ordered BaSr0.5Ca0.5Sb (P-4m2) | PET-MAD-S 1.6 (machine-learned potential) | elastic constant C44 15.17 GPa | Poisson's ratio from the Hill-averaged bulk and shear moduli 0.246 | longitudinal sound velocity vl (polycrystalline) 3.382 km s⁻¹ | S-wave velocity of the polycrystalline material 1.964 km s⁻¹ | elastic Debye temperature θD 192.0 K
Ir4Sn7Pb (P-43m) | DFT-PBEsol | enthalpy of formation -0.24 eV/atom
Cs4NaLi3Se4 (I-42m) | DFT (r2SCAN) | average electronic part of the relative permittivity 3.959 | isotropically averaged refractive index n(λ → ∞) 1.990 | birefringence (ne − no) -0.045
Lu2O7Si2 (C2/m) | SevenNet-l3i5 (machine-learned potential) | V/N 12.7 Å^3/atom; vs expt.: volume = 12.51 Å³/atom (293 K, diffraction)
AgBaFSe (P4/nmm) | hybrid DFT (HSE06) | enthalpy of formation -2.23 eV/atom
TiCuGaAl (Pmmm), on the lattice of HfCuGaAl | DFT-PBEsol | N(E) within ~0.2 eV of EF 0.478 states/eV per atom | ⟨vF⟩ 4.456 10⁵ m/s | directionally averaged bare plasma frequency 4.373 eV | direction-averaged resistivity scaling figure of merit (ρ0λ) 14.20 10⁻¹⁶ Ω m²
AlAu2Zr (P4/mmm) | DFT (r2SCAN) | directionally averaged bare plasma frequency 6.508 eV | basal-plane Drude plasma energy ħω_p 7.216 eV | Drude plasma energy ħω_p along the c axis 4.787 eV | direction-averaged resistivity scaling figure of merit (ρ0λ) 8.740 10⁻¹⁶ Ω m² | ρλ figure of merit for basal-plane transport 7.048 10⁻¹⁶ Ω m² | c-axis resistivity–mean free path product 16.81 10⁻¹⁶ Ω m²
CHfMoN (P31m) | PBEsol+DMFT | theoretical bandgap energy 0.00 eV
AlCuSn (F-43m) | DFT (r2SCAN) | lowest zone-centre optic mode frequency (negative when imaginary) 180.8 1/cm | λep 0.309 | electron mean free path (EMFP) at 300 K 16.92 nm
AuSbSn (F-43m) | PET-OMAD-S (machine-learned potential) | V/N 25.5 Å^3/atom
ClFILu (R3m) | HSE06+D3(BJ) | enthalpy of formation -2.85 eV/atom
ordered Sc0.25In0.5Al0.25N (P2/m) | TM | V/N 11.3 Å^3/atom
ZnRh3 (I4/mmm) | DFT-PBEsol | basal-plane resistivity due to electron-phonon scattering at 300 K 8.743 micro-ohm cm | ρc (phonon-limited, 300 K) 20.56 micro-ohm cm | λep 0.195 | electron mean free path (EMFP) at 300 K 11.03 nm
InZn (I41/amd), on the lattice of InSn | vdW-DF-cx | N(E) within ~0.2 eV of EF 0.483 states/eV per atom | ⟨vF⟩ 12.05 10⁵ m/s
GeTe3 (P4/mmm) | DFT-PBEsol (remark: doubtful: the k-mesh, or the interpolation on it, may be too coarse) | N(E) within ~0.2 eV of EF 0.387 states/eV per atom | ⟨vF⟩ 11.56 10⁵ m/s
Co4Cr (I4/m) | DFT-PBEsol (remark: doubtful) | K0 225 GPa
ordered Mg0.75Zn0.25Se0.75Te0.25 (Pm) | DFT-PBEsol (remark: without LO-TO splitting) | highest Γ-point phonon frequency 292 1/cm
O3SiZn ilmenite, -2.25% uniaxial strain along [1-100] | hybrid DFT (HSE06) | theoretical smallest direct gap 6.147 eV | strain-induced change in total energy 5.159 meV per atom | axial stress under uniaxial loading (tensile positive) -8.093 GPa
Sr2ZrTiO6 (Pm) | r2SCAN+D3(BJ)-ATM | electron band mass 0.70 m_e
Ga2S2Te2Zn (P1) | DFT-PBEsol | enthalpy of formation -0.52 eV/atom
Si4W3 (I4/mmm) | rSCAN (remark: doubtful: it includes the strain energy of another functional's geometry) | enthalpy of formation -0.26 eV/atom
MnPb4 (Im-3m) | PBEsol+SOC | theoretical bandgap energy 0.00 eV
BiCs2LaS4 (P2/m) | SevenNet-l3i5 (machine-learned potential) | K0 36 GPa
Cl6Cs2GeZn (Fm-3m) | PET-OMAD-S (machine-learned potential) | lowest zone-centre optic mode frequency (negative when imaginary) 27.53 1/cm